Calculated properties

In the lab, SrSe (Fm-3m) shows a volume of 30.23 Å³/atom (diffraction).
Task: estimate the r²SCAN result for rock-salt SrSe (space group Fm-3m, #225).
Answer: volume 30.9 Å³ per atom

Task: estimate the r²SCAN result for ZrAl (space group P4/nmm, #129).
Answer: volume 19.5 Å³ per atom

Q: What does SOGGA11 give for Pd2PtIn (space group P4/mmm, #123)?
A: The volume is 16.4 Å³ per atom.

Task: estimate the LAK result for GaIr2Sc3 (space group P4/mmm, #123).
Answer: volume 17.8 Å³ per atom

Q: What does PET-MAD-S 1.6 (machine-learned potential) give for LaCsO2 (space group R3m, #160)?
A: The volume is 21.1 Å³ per atom.

Q: What does GFN1-xTB (tight binding) give for Al6P3As2Sb (space group P3m1, #156)?
A: The volume is 22.0 Å³ per atom.

Experimentally, GeO2 (P42/mnm) has a volume of 9.26 Å³/atom (diffraction).
Q: What does MACE-MPA-0+D3(BJ) (machine-learned potential) give for α-PbO2-type GeO2?
A: The volume is 9.4 Å³ per atom.

Q: What does GGA-PBEsol give for OsPt5 (space group Cmmm)?
A: The volume is 14.8 Å³ per atom.

Task: estimate the r²SCAN result for Sn2PtCdO6 (space group Cmmm, #65) (+0.75% uniaxial strain along [001]).
Answer: volume 12.6 Å³ per atom

Task: estimate the r²SCAN result for Ti2Mo2C3 (space group C2/m).
Answer: volume 11.3 Å³ per atom

Q: What does PET-OMAD-S+D3(BJ) (machine-learned potential) give for TaS2H (space group R3m, #160)?
A: The volume is 13.9 Å³ per atom.

Task: estimate the r²SCAN result for SnSi2 (space group Imma, #74) (-0.75% biaxial strain in the (001) plane).
Answer: volume 24.1 Å³ per atom

Task: estimate the r²SCAN result for Nb5TaN6 (space group P-6m2, #187).
Answer: volume 10.6 Å³ per atom

Task: estimate the GFN1-xTB (tight binding) result for ordered Si0.125Ge0.875 (space group P-4m2, #115) (-3% uniaxial strain along [110]).
Answer: volume 23.8 Å³ per atom

Task: estimate the PET-OMAD-S (machine-learned potential) result for CrB-type YGe (space group Cmcm, #63).
Answer: volume 22.0 Å³ per atom

Task: estimate the HSE result for Pt2Cu2AsPS4 (space group Cm) (at 12 GPa).
Answer: volume 15.7 Å³ per atom